DFT results

DFT-PBEsol gives Sn (#194) (remark: doubtful) a ρ of 5.657 g/cc. Experimentally, Sn (A5, I41/amd) has a density of 7.3 g/cm³ (298 K).

Stillinger-Weber (force field) predicts that HgCdTe2 (#160) has a mean atomic volume of 33.8 Å^3/atom.

PET-OMAD-S (machine-learned potential) predicts that BiAu2 (#227) (P = 4 GPa) has a mean atomic volume of 20.2 Å^3/atom. In the lab, BiAu2 (Fd-3m) at ambient pressure shows a volume of 20.87 Å³/atom (diffraction).

PET-OMat-S (machine-learned potential) gives InGa2PBi2 (#119) a bulk modulus K of 39 GPa.

PET-MAD-S 1.6 (machine-learned potential) gives GeC (R-3m) (+3% uniaxial strain along [1-100]) a mean atomic volume of 12.5 Å^3/atom.

DFT-PBE gives zinc-blende ZnS (F-43m) (-3% biaxial strain in the (001) plane) an E_strain of 10.66 meV per atom and an average in-plane stress (tensile positive) of -2.888 GPa.

DFT-PBEsol gives AlAg (P4/nmm) a mean atomic volume of 16.2 Å^3/atom. In experiments on AlAg (R-3m), the volume is 17.18 Å³/atom (diffraction).

DFT-PBEsol predicts that Au3CsTe2 (#164) has a bulk modulus K of 12 GPa.

GFN1-xTB (tight binding) predicts that GaInAsP3 (#156) has a C44 of 32.62 GPa, a ν_VRH of 0.386, a longitudinal wave velocity of the polycrystalline aggregate of 4.366 km s⁻¹, an isotropic aggregate VS of 1.884 km s⁻¹ and a θD from elastic constants of 223.9 K.

DFT-PBEsol gives AlScN2 (#115) a calculated smallest direct gap of 2.847 eV.

DFT-PBEsol gives ZnCd2Te3 (#119) a mean atomic volume of 32.0 Å^3/atom.

GW (G0W0@PBEsol) gives LiAsF6 (R-3) a calculated smallest direct gap of 10.30 eV.